With rev-vdW-DF2, we obtain for Sr(NO₃)₂ (No. 205) a lattice constant a of 7.769 angstrom. Measurements on it find a = 7.78 Å (293 K).
Calculations on marcasite FeTe₂ with PBE0 yield a V/N of 21.2 Å3/atom. As measured, it has a volume of 21.44 Å³/atom (diffraction).
With revPBE+D3, we obtain for ZnCo2O4 (Fd-3m) a V/N of 9.5 Å3/atom.
Calculations on PbBrF (No. 129) with hybrid DFT (HSE06) yield a lattice constant a of 4.154 angstrom and a unit-cell edge length c of 8.049 angstrom. When it is measured, a = 4.18, c = 7.59 Å (PbFCl type).
With B3LYP, we obtain for diamond cubic Si (r2SCAN-optimized structure) a calculated band gap of 1.78 eV. As measured, Si (Fd-3m) has a band gap of 1.12 eV (diamond structure).
Calculations on coloradoite (HgTe) with rev-vdW-DF2 yield a lattice constant a of 6.592 angstrom. In experiments on it, a = 6.45 Å (cF8).
With revPBE+D3, we obtain for hcp Tl an isotropic modulus of rigidity of 8.27 GPa, a polycrystalline elastic modulus E of 22.9 GPa, a ν (polycrystalline) of 0.382, a C11 of 40.3 GPa, a C12 of 29.5 GPa and a C13 of 24.2 GPa. When it is measured, the shear modulus is 2.71 GPa, the Young's modulus is 7.9 GPa (hcp, 298 K), the Poisson's ratio is 0.454 (hcp), the C11 is 41.9 GPa (α-Tl, hcp), the C12 is 35.4 GPa (single crystal, 300 K) and the C13 is 29.9 GPa (α-Tl, hcp).
With revTPSS, we obtain for C40 VSi₂ (No. 181) a magnetic moment of 0.00 μ_B/atom.